DFT results

Y3MnAl3SiGe [No. 174] (spins alternating (10-10) planes) was studied in DFT (PBEsol), where its net magnetic moment equals 0.0 μB per atom. Ta8Ru3Cu5 [No. 99] was studied in MACE-MPA-0 (machine-learned potential), where its lowest optical phonon at the zone centre (negative if imaginary) equals 36.29 cm⁻¹. Within DFT (PBEsol), Ta2B [No. 140] (+4.5% biaxial strain in the (001) plane, other dimensions held) is found to have a density of states within about 0.2 eV of the Fermi level of 0.518 states/eV per atom, an energy relative to the unstrained cell of 93.61 meV/atom and a mean in-plane stress, positive in tension of 23.05 GPa. CuCr2Se4 [Fd-3m] (-2.25% uniaxial strain along [111], other dimensions held) was studied in DFT (PBEsol), where its mean distance to the nearest neighbour equals 2.362 Å, its shortest distance from Cr to its first shell of neighbours equals 2.466 Å and its longest distance from Cr to its first shell of neighbours equals 2.470 Å. Within MGGAC, M'-YTaO4 [P2/c] (+2.4% shear strain between [010] and [001]) is found to have a calculated band gap of 4.8 eV. Experiment gives YTaO4 (P2/c) an optical gap of 5.1 eV (at an unstated temperature, from absorption and luminescence, on a powder). Y4Al5Zn [No. 38] was studied in r2SCAN+SOC, where its density of states within about 0.2 eV of the Fermi level equals 0.719 states/eV per atom. KV2S2O [No. 123] (+0.8% biaxial strain in the (001) plane) was studied in DFT (PBEsol), where its calculated band gap equals 0.0 eV. BaCa5O6 [C2/m] was studied in DFT (r2SCAN), where its volume equals 15 Å³ per atom. Mn2CrTe6 [No. 12] was studied in mBEEF (remark: doubtful: it includes the strain energy of another functional's geometry), where its formation energy equals -0.3 eV per atom. UNi4Al [No. 216] (+2% biaxial strain in the (001) plane) was studied in DFT (r2SCAN) (remark: doubtful: the average over energy may be far from the value at the Fermi level itself, and can even change the other way), where its density of states within about 0.2 eV of the Fermi level equals 1.249 states/eV per atom. Within r2SCAN+rVV10, TaCoSe5 [No. 63] (+1.5% uniaxial strain along [100]) is found to have a lattice constant a of 3.436 Å, a lattice constant b of 12.20 Å, a lattice constant c of 13.97 Å, a density of 7.200 g/cm³, a mean distance to the nearest neighbour of 2.421 Å and a shortest distance from Se to its first shell of neighbours of 2.345 Å. Within hybrid DFT (HSE06), Ga2In2Te5Se [P1] is found to have a volume of 33 Å³ per atom. Within hybrid DFT (HSE06), hexagonal La2O2S [P-3m1] (-2% uniaxial strain along [1-100]) is found to have a calculated band gap of 4.0 eV. Within DFT (r2SCAN), Ta6W5Nb [Immm] is found to have a density of states within about 0.4 eV of the Fermi level of 0.844 states/eV per atom. Within PET-OMAD-S+D3(BJ) (machine-learned potential), ZrTiSnS6 [No. 148] (R-3 order with 100% unlike pairs) (remark: doubtful: it relaxed to a cell whose proportions differ from the given one's by over 8%) is found to have a formation energy of -1.2 eV per atom. Within RPA@r2SCAN, ScO2 [I41/amd] is found to have an energy relative to the C2/m structure of 466.8 meV/atom.